Calculations on a (111)-oriented surface of cubic CaCl2 (calcium chloride) (No. 225) (7.6 Å thick) with PET-OMAD-S (machine-learned potential) yield a surface energy per unit area of 0.2 J m⁻².
With r2SCAN+D3(BJ), we obtain for 3R-niobium disulfide (No. 160) a theoretical band-gap energy of 0.0 eV. Experimentally, NbS2 (2H, P63/mmc) has a band gap of 0 eV (a metal, no gap).
Calculations on monoclinic TaHf3Se8 (No. 12) with PBE+D3(BJ) yield a theoretical band-gap energy of 0.0 eV.
With PBE+D3(BJ), we obtain for neutral lithium in an interstitial position (Li(i)) in 1T-titanium diselenide (No. 164) (cell size N_atoms = 27) a greatest distance moved by any host atom of 0.065 Å.
With HSE06, we obtain for strontium at the barium position (Sr(Ba)) in double perovskite OsLiBa2O6 (with 25% strontium) a total magnetic moment per cell of 1.998 μ_B and a largest atomic spin magnetic moment of 0.657 μ_B.
With BLYP, we obtain for monoclinic ZnCd4MgS6 (No. 6) a CBM effective mass of 0.17 m0.
With rSCAN, we obtain for β-quartz GeO2 (P6222) (remark: doubtful) a hole effective mass (harmonic mean over directions) of 3.405 m0.
With PET-MAD-S 1.6 (machine-learned potential), we obtain for a neutral Si vacancy (site 8 of 8) in SnGeSi8 (R3m) (30-atom cell, from the pure elements) a formation energy of 3.3 eV.
With PW91, we obtain for the (110) surface of SrCaOsH6 (F-43m) (10.4 Å film) an E_vac − E_CBM of 2.1 eV.
Calculations on the (010) monoclinic GaAl3P4 surface (No. 8) (9.6 Å thick) with PBE0@PBE yield an E_vac − E_CBM of 3.4 eV.
Calculations on triclinic NbTaLi8K2O10 (No. 1) with MS2 (remark: doubtful: it includes the strain energy of another functional's geometry) yield a formation energy referenced to the P-1 phases of KLi4NbO5 and KLi4TaO5 of -0.067 meV atom⁻¹.
Calculations on rutile NiF2 (P42/mnm) with PBEsol yield a length of lattice vector a of 4.629 Å and a lattice parameter c of 3.039 Å. As measured, NiF2 (P42/mnm) has a = 4.65 Å.
Calculations on monoclinic Ga2Al2ZnCdO8 (No. 12) with r2SCAN (remark: doubtful: it includes the strain energy of another functional's geometry) yield a formation energy referenced to the C2/m phases of CdZnGa4O8 and CdZnAl4O8 of 1.868 meV atom⁻¹.
Calculations on nickel at the cobalt position (Ni(Co)) in tetragonal CoRuTaTi (No. 99) (with 12.5% nickel) with PBEsol yield a length of lattice vector a of 3.033 Å, a lattice parameter c of 6.113 Å, an average nearest-neighbor distance at the 14-coordinate dopant site of 2.827 Å and a relative change in volume per atom of -0.201 %.
Calculations on nitrogen at the oxygen position (N(O)) (site 4 of 5) in orthorhombic NbPb2AlO6 (No. 25) (with 16.7% nitrogen) with LDA (remark: doubtful) yield a total magnetic moment per cell of 0.265 μ_B and a largest atomic spin magnetic moment of 0.141 μ_B.
With PBE, we obtain for a (11-20)-oriented surface of rhombohedral Cs2O (cesium oxide) (No. 166) (4.3 Å thick) an E_vac − E_CBM of 1.3 eV. Experiment gives Cs2O (R-3m) an electron affinity of 0.6 eV.
With PBEsol, we obtain for the neutral sodium vacancy (V(Na)) in hexagonal SnCdNa2 (No. 194) (cell size N_atoms = 32) a theoretical energy gap between occupied and unoccupied states of 0.000 eV.
Calculations on carbon at the nitrogen position (C(N)) (site 4 of 4) in monoclinic Zr3Hf3N4O6 (No. 8) (with 12.5% carbon) with PBEsol yield a theoretical largest spacing between adjacent energy levels near the Fermi level of 1.940 eV and a theoretical energy gap between occupied and unoccupied states of 0.026 eV.
Calculations on a (001)-oriented surface of orthorhombic Sb2O3 (antimony trioxide) (No. 56) (10.8 Å thick) with PBEsol+D3(BJ) (remark: doubtful: it includes the strain energy of another functional's geometry) yield a surface energy per unit area of 1.2 J m⁻².
With r2SCAN+D4, we obtain for tetragonal Cd2SeS (No. 123) an average volume per atom of 21 Å³ per atom.
Calculations on the (100) orthorhombic GaInP2 surface (No. 31) (6.0 Å thick) with PBE (remark: doubtful: it includes the strain energy of another functional's geometry) yield a surface energy per unit area of 0.6 J m⁻².
Calculations on the (001) surface of Ti (Fm-3m) (10.1 Å film) with revPBE yield an average DOS within approximately ±0.2 eV of the Fermi level of 2.015 states/eV per atom.
With PBEsol, we obtain for the (11-20) trigonal WTiC surface (No. 156) (6.0 Å thick) a work function Φ of 3.7 eV.
Calculations on the (010) orthorhombic In3PAs2 surface (No. 44) (12.8 Å thick) with PBEsol yield a surface energy per unit area of 0.6 J m⁻².
Calculations on cubic YP (yttrium phosphide) (No. 225) with LDA yield an average volume per atom of 21 Å³ per atom. Experiment gives it a volume of 22.69 Å³/atom (diffraction).
With PBE, we obtain for tetragonal Al4CoPt (No. 97) a length of lattice vector a of 5.939 Å, a lattice parameter c of 5.207 Å, a crystal density of 6.546 g cm⁻³, a mean nearest-neighbor separation of 2.553 Å and an average distance from Pt to its 10 nearest neighbors of 2.563 Å.
Calculations on P substituting for C (next to 3 Nb and 3 W) in NbWC2 (P-6m2) (1 in 16) with TPSS yield an average DOS within approximately ±0.4 eV of the Fermi level of 0.367 states/eV per atom.
With HSE06@PBE, we obtain for hexagonal GaInO3 a theoretical band-gap energy of 3.2 eV. As measured, GaInO3 (β-Ga2O3 type, C2/m) has a band gap of 3.3 eV (approximate).
With PBEsol, we obtain for orthorhombic VHfSi2Ge2 (No. 22) an average DOS within approximately ±0.4 eV of the Fermi level of 0.351 states/eV per atom and a formation energy referenced to the F222 phases of VSiGe and HfSiGe of 54.76 meV atom⁻¹.
Calculations on orthorhombic Mo2HfWSe8 (No. 25) with MACE-MPA-0 (machine-learned potential) (remark: doubtful: it includes the strain energy of another functional's geometry) yield a formation energy referenced to the Pmm2 phases of WMo3Se8 and WHf3Se8 of 38.54 meV atom⁻¹.
Calculations on the (11-20) trigonal Cd2MgPAs surface (No. 156) (6.3 Å thick) with LDA (remark: doubtful: the gap is so narrow that the bands may be crossed or inverted) yield a theoretical band-gap energy of 0.0 eV.
Calculations on monoclinic CdAl2S4 (cadmium thioaluminate) (No. 5) with WC yield a theoretical band-gap energy of 2.7 eV. When CdAl2S4 (tetragonal, I-4) is measured, the band gap is 4.2 eV (approximate).